First-principles data

compound  symmetry  system  expt.  method  remark  result
W2Mo2Co  Cm  (010) slab, 7.8 Å film  -  DFT-PBEsol  -  WF 4.0 eV
BaTa2S6  C2/m  -  -  PET-MAD-S 1.6 (machine-learned potential)  -  enthalpy of formation -1.4 eV atom⁻¹
Ag6Au2Al  Immm  -  -  DFT-r2SCAN  -  density of states within about 0.4 eV of the Fermi energy 0.264 states/eV per atom; mixing energy relative to Ag8Al and Au8Al in the I4/mmm structure -41.98 meV atom⁻¹
titanium monosulfide (TiS)  P-6m2  -  TiS (R-3m): volume = 14.86 Å³/atom (diffraction)  PET-OMAD-S (machine-learned potential)  -  cell volume per atom 14 Å³/atom
GST124 (GeSb2Te4)  R3m  Ru substitutional on Sb (RuSb) (site 2 of 2), 1 in 8  -  SCAN  doubtful  total spin moment per cell 0.333 μ_B; largest atomic spin magnetic moment 0.046 μ_B
Cs2MoO2S2  C2/c  (001) surface, 4.4 Å film  -  SG4  doubtful: it includes the strain energy of another functional's geometry  surface energy 0.1 J/m²
CaBe2P2  P-3m1  (11-20) slab, 9.3 Å film  -  DFT (LDA)  -  theoretical band gap 1.1 eV
Mn2FePdNi2  P4mm  (110) surface, 3.9 Å film  -  DFT-r2SCAN  -  WF 4.4 eV
KMo2O2Cl7  C2/c  F substitutional on Cl (FCl) (site 4 of 4), 1 in 14  -  DFT-HSE06  -  theoretical widest gap in the density of states around EF 2.686 eV; theoretical highest occupied to lowest unoccupied eigenvalue gap 2.686 eV; total spin moment per cell 4 μ_B; largest atomic spin magnetic moment 0.478 μ_B
La3HfSb5  P63/mcm  neutral Sb-on-Hf antisite defect (SbHf), 36-atom cell, from the pure elements  -  DFT-r2SCAN  -  E_f 3.1 eV
Sb6S4Se2Te3  Cm  -  -  HSE12s  -  theoretical band gap 0.6 eV
Sc2Cu2Sn  P4/mbm  (100) surface, 7.1 Å film  -  N12  doubtful  density of states within about 0.2 eV of the Fermi energy 0.810 states/eV per atom
RuPdGaAl  F-43m  Sn substitutional on Ga (SnGa), 1 in 8  -  DFT-r2SCAN  -  energy of substitution 1.4 eV
CaPtPdGa2  P4/nmm  (100) slab, 4.1 Å film  -  DFT-r2SCAN  -  WF 3.8 eV
FrCuCl3  C2/c  -  -  DFT-r2SCAN  -  largest atomic spin magnetic moment 0.582 μ_B
ordered TiSe0.5S2.5  Pm  -  -  r2SCAN+D3(BJ)  -  mixing energy relative to TiS3 and TiSe3 in the P21/m structure 3.684 meV atom⁻¹
Hf3Zr3CoIn2  P-62m  -  -  PET-OMat-S (machine-learned potential)  -  θD from the mean sound velocity 270.7 K
ZrSn2Se6  R-3  sheet, 3 layers  -  rVV10  doubtful: the cells may differ in a second way, such as a distortion that only some of them made, so their differences needn't come from the stated change  valence band maximum below the vacuum level 6.0 eV
Sc4FeTe  C2/c  (001) slab, 5.1 Å film  -  DFT-r2SCAN  -  density of states within about 0.2 eV of the Fermi energy 1.063 states/eV per atom
YPdBC  P4/nmm  -  -  DFT-r2SCAN  -  cell length a 3.739 Å; unit cell dimension c 7.769 Å
BaRh2In  R-3m  (11-20) slab, 11.5 Å film  -  HISS  doubtful: it includes the strain energy of another functional's geometry  surface energy 0.9 J/m²
Sc2CrSbO8  Cmmm  Ca substitutional on Sc (CaSc), 1 in 8  -  DFT-PBEsol  doubtful: the moment doesn't fit the electron count, so bands are partly filled on this k-mesh  total spin moment per cell 3.184 μ_B; largest atomic spin magnetic moment 0.884 μ_B
Sn2Si2Ge3  Cm  Sb substitutional on Si (SbSi) (site 2 of 4), 1 in 12  -  DFT-r2SCAN  doubtful  energy of substitution 0.6 eV
CuBSSe  Cc  -  -  r2SCAN+SOC  doubtful: it includes the strain energy of another functional's geometry  enthalpy of formation -0.3 eV atom⁻¹